Task: estimate the MACE-MPA-0 (machine-learned potential) result for GaBAl6N4As4 in P1 (remark: doubtful: it relaxed to a cell whose proportions differ from the given one's by over 8%).
Answer: formation energy -0.59 eV/atom

Task: estimate the PET-OMat-S (machine-learned potential) result for Y4TaN5 in I4.
Answer: formation energy -1.64 eV/atom

Task: estimate the DFT (r2SCAN) result for cubic Mg2Ge.
Answer: formation energy -0.35 eV/atom
Experimentally, it has a formation enthalpy of -120 kJ/mol (most negative of the published measurements).

Q: What does DFT (r2SCAN) give for CsRbNaAs in P63mc?
A: The formation energy is -0.46 eV/atom.

Q: What does DFT (r2SCAN) give for Sc3PdCu2Zn3 in P-62m (remark: doubtful: it includes the strain energy of another functional's geometry)?
A: The formation energy is -0.44 eV/atom.

Task: estimate the SOGGA result for Hf4CoP in P4/mcc (remark: doubtful: it includes the strain energy of another functional's geometry).
Answer: formation energy -0.68 eV/atom

Q: What does DFT (LDA) give for Ga6PAs5 in C2 (remark: doubtful: it includes the strain energy of another functional's geometry)?
A: The formation energy is -0.33 eV/atom.

Task: estimate the SCAN result for TaSi3Ge4 in P-43m (remark: doubtful: it includes the strain energy of another functional's geometry).
Answer: formation energy 0.44 eV/atom

Task: estimate the rVV10 result for Ti2MnSe6 in C2/m.
Answer: formation energy -0.86 eV/atom

Task: estimate the DFT (PBEsol) result for Ti2WB2 in P4/mbm.
Answer: formation energy -0.70 eV/atom

Q: What does r²SCAN+rVV10 give for Fe2NiZnN in P4/mmm?
A: The formation energy is -0.14 eV/atom.

Task: estimate the DFT (PBEsol) result for W4Os8GaSn3 in I4/mmm.
Answer: formation energy 0.21 eV/atom

Task: estimate the r²SCAN+D3(BJ)-ATM result for Cu2HgGeS2Se2 in Fmm2.
Answer: formation energy -0.36 eV/atom

Q: What does DFT (PBEsol) give for RbLi2F3 in I4/mmm?
A: The formation energy is -2.85 eV/atom.

Task: estimate the SevenNet-l3i5+D3(BJ) (machine-learned potential) result for MgZn5STe4Se in Pm.
Answer: formation energy -0.57 eV/atom

Task: estimate the PET-MAD-S 1.6 (machine-learned potential) result for SrMg2F6 in P-31m.
Answer: formation energy -3.98 eV/atom

Q: What does PET-OMat-S (machine-learned potential) give for Hf8Co4SnSb3 in Cm?
A: The formation energy is -0.46 eV/atom.

Q: What does DFT (LDA) give for MoOBr3Cl in P1 (remark: doubtful: it includes the strain energy of another functional's geometry)?
A: The formation energy is -1.32 eV/atom.

Q: What does PET-MAD-S 1.6 (machine-learned potential) give for HfPdCu in I4mm?
A: The formation energy is -0.50 eV/atom.

Task: estimate the MS-B86bl result for Sr3NbAl2O9 in P-3m1 (remark: doubtful: it includes the strain energy of another functional's geometry).
Answer: formation energy -2.77 eV/atom

Q: What does DFT (PBEsol) give for Hf4NbC5 in I4/m?
A: The formation energy is -0.95 eV/atom.

Task: estimate the r²SCAN+SOC result for Ag2GaAl6 in C2/m.
Answer: formation energy 0.06 eV/atom

Task: estimate the PET-MAD-S 1.6 (machine-learned potential) result for Cu6BiAsS8 in F-43m.
Answer: formation energy -0.28 eV/atom

Q: What does MS0 give for Ti2WMn3 in P4/mmm (remark: doubtful: it includes the strain energy of another functional's geometry)?
A: The formation energy is -0.28 eV/atom.